DFT results

[r²SCAN] InLiS2 (No. 33): lattice constant a = 6.934 Å, lattice constant b = 8.096 Å, lattice constant c = 6.528 Å [experiment: a = 6.874, b = 8.033, c = 6.462 Å (orthorhombic wurtzite-type (beta-NaFeO2 type), Pna21 setting, X-ray diffraction, on the paper's own axes)]
[HSEsol+SOC] LaAg2Zn (R-3m): calculated band gap = 0.00 eV